Calculated properties

HSE06 predicts that Na2RbAs in No. 59 has a calculated least direct gap of 0.65 eV.
HSE06 predicts that Al2CaSiO6 in No. 2 has a calculated least direct gap of 6.91 eV.
HSE06 predicts that ThHf2O6 in Pbcn has a calculated least direct gap of 6.62 eV, a density of 9.57 g/cm³ and an energy above competing phases of 35 meV/atom.
HSE06 gives Hg11O4I2BrCl in No. 1 a calculated least direct gap of 2.21 eV and a calculated band gap with spin-orbit coupling of 1.98 eV.
HSE06 gives GaLiO2 in No. 164 a calculated least direct gap of 3.00 eV and a calculated band gap with spin-orbit coupling of 2.99 eV. As measured, GaLiO2 (Pna21) has a band gap of 5.6 eV (powder, optical band gap) and a band gap of 5.2 eV.
HSE06 gives CdLi2SiTe2S2 in No. 5 a calculated least direct gap of 2.71 eV and a calculated band gap with spin-orbit coupling of 2.56 eV.
r²SCAN+U+rVV10 gives Cs2Ti2O5 in C2/m a calculated least direct gap of 4.12 eV.
HSE06 predicts that ScZn2CuO4 in No. 164 has a calculated least direct gap of 3.49 eV.
HSE06 predicts that NbSb2O5Cl in No. 2 has a calculated least direct gap of 3.59 eV and a calculated band gap with spin-orbit coupling of 2.87 eV.
HSE06 gives InCa2LiSi2 in No. 62 a calculated least direct gap of 0.27 eV.
HSE06 gives Cd3Sb2O6 in No. 55 a calculated least direct gap of 3.67 eV and a calculated band gap with spin-orbit coupling of 3.66 eV.
HSE06 gives YSiO3F in No. 190 a calculated least direct gap of 7.34 eV and a calculated band gap with spin-orbit coupling of 7.23 eV.
HSE06 predicts that Al2GaBeGeN5 in No. 36 has a calculated least direct gap of 3.98 eV and a calculated band gap with spin-orbit coupling of 3.98 eV.
HSE06 predicts that MgTi2O10As2 in No. 14 has a calculated least direct gap of 5.15 eV.
HSE06 predicts that Ni2Mg3CaH8 in No. 2 has a calculated least direct gap of 2.16 eV.
HSE06 predicts that MoKS2 in No. 10 has a calculated least direct gap of 1.58 eV and a calculated band gap with spin-orbit coupling of 1.37 eV.